First-principles data

With HSE06@PBE, we obtain for HZO (HfZrO4) [P-4m2] (-1.5% biaxial strain parallel to (001), zero out-of-plane strain) a theoretical smallest direct gap of 6.457 eV.
Calculations on cubic strontium titanium oxide [Pm-3m] (uniaxial [110] strain of -2.4%) with HSE06 yield a theoretical smallest direct gap of 3.561 eV. Measurements on unstrained SrTiO3 (Pm-3m) find a smallest direct gap of 3.74 eV (photoelectrolysis quantum efficiency).
Calculations on HfSi3O8 [C2/m] with RPBE yield a theoretical smallest direct gap of 3.625 eV.
Calculations on SnSi5C6 [P3m1] with PBE0@PBE yield a theoretical smallest direct gap of 4.037 eV.
With PBE, we obtain for Ga4AlBN6 [P3m1] a theoretical smallest direct gap of 2.481 eV.
With HSE06, we obtain for InAl3As4 [Cm] (+1% uniaxial strain along [001]) a theoretical smallest direct gap of 2.014 eV.
Calculations on Hf3SiO8 [P-43m] with revPBE yield a theoretical smallest direct gap of 4.228 eV.
With TPSS, we obtain for CdHgBeTe3 [P3m1] (uniaxial [1-100] strain of +0.75%) a theoretical smallest direct gap of 0.530 eV.
Calculations on Li2Sn2O5 [Ccc2] (uniaxial [010] strain of +1%) with PBE+D3(BJ) yield a theoretical smallest direct gap of 2.096 eV.
With rev-vdW-DF2, we obtain for W4S7Se [P3m1] (uniaxial [11-20] strain of -2%) a theoretical smallest direct gap of 1.469 eV.
Calculations on HfSiC2 [R3m] (+2% biaxial strain in the (0001) plane, other dimensions held) with HSE06@PBE yield a theoretical smallest direct gap of 2.200 eV.
With SCAN, we obtain for Sr3Hf2TiO9 [P4/mmm] a theoretical smallest direct gap of 2.607 eV.
With WC, we obtain for beta-silicon nitride (at 2 GPa) a theoretical smallest direct gap of 4.278 eV. Experimentally, Si3N4 (γ, spinel, Fd-3m) at ambient pressure has a band gap of 5.05 eV (direct).
With PBE0@PBE, we obtain for TlGaSeTe [C2] (+2.25% [100]/[010] shear strain) a theoretical smallest direct gap of 1.613 eV.
Calculations on Si2GeSn [R3m] (+1.5% shear strain between [11-20] and [0001]) with SCAN (remark: doubtful: the gap is so narrow that the bands may be crossed or inverted) yield a theoretical smallest direct gap of 0.219 eV.
Calculations on BaZrGe2O7 [Imma] with PBE0 yield a theoretical smallest direct gap of 4.727 eV.
Calculations on MgZnO2 [Cm] with LDA yield a theoretical smallest direct gap of 1.815 eV. In experiments on MgZnO2 (alloy, P63mc), the band gap is 4.5 eV (film).
Calculations on a two-dimensional crystal of In3GaSe3S (in-plane strain: +0.75%, biaxial) with HSE06 yield a theoretical smallest direct gap of 2.248 eV.
With HSE06@PBE, we obtain for lutetium niobate (LuNbO4) [P2_1] a theoretical smallest direct gap of 5.053 eV.
With r2SCAN, we obtain for BeGa2P2S [P-6m2] (remark: doubtful: the gap is so narrow that the bands may be crossed or inverted) a theoretical smallest direct gap of 0.361 eV.
With r2SCAN, we obtain for InGa2AlSb4 [Cm] a theoretical smallest direct gap of 0.412 eV.
With LDA, we obtain for WMoSe2Te2 [Cm] a theoretical smallest direct gap of 0.927 eV.
Calculations on magnesium antimonide (Mg3Sb2) [Pn-3m] with r2SCAN yield a theoretical smallest direct gap of 0.809 eV.
Calculations on anatase-type stannic oxide with GLLB-SC yield a theoretical smallest direct gap of 4.235 eV. Experiment gives SnO2 (P42/mnm) a band gap of 3.5 eV (n-type electrode).
Calculations on Sc2AlN3 [P-3m1] with PBEsol yield a theoretical smallest direct gap of 1.743 eV.
Calculations on Ga3AlN4 [Cm] (uniaxial [001] strain of +3%) with PBE yield a theoretical smallest direct gap of 2.345 eV. In the lab, Ga3AlN4 (alloy, P63mc) shows a band gap of 3.95 eV (film, 106 nm, 300 K, spectroscopic ellipsometry).
With PBEsol, we obtain for trigonal Te [P3121] (+2.25% uniaxial strain along [1-100]) (remark: doubtful: the gap is so narrow that the bands may be crossed or inverted) a theoretical smallest direct gap of 0.052 eV. Experimentally, unstrained Te (P3121) has a band gap of 0.33 eV.
With HSE03, we obtain for In3ScO6 [R3] a theoretical smallest direct gap of 3.359 eV.
With LDA, we obtain for silicon carbide (SiC) [P6_3/mmc] a theoretical smallest direct gap of 0.898 eV. Measurements on SiC (3C, F-43m) find a smallest direct gap of 6.0 eV (298 K).
Calculations on MgZn3Se2Te2 [P3m1] (+2.4% biaxial strain in the (0001) plane, other dimensions held) with PBE+rVV10L+U yield a theoretical smallest direct gap of 0.815 eV.
With HSE06@PBE, we obtain for Hf2GeSiO8 [I-4] (+3% biaxial strain parallel to (110), zero out-of-plane strain) a theoretical smallest direct gap of 6.032 eV.
With LDA, we obtain for Pb2ZnF6 [I4/mmm] (at 2.5 GPa) a theoretical smallest direct gap of 4.056 eV.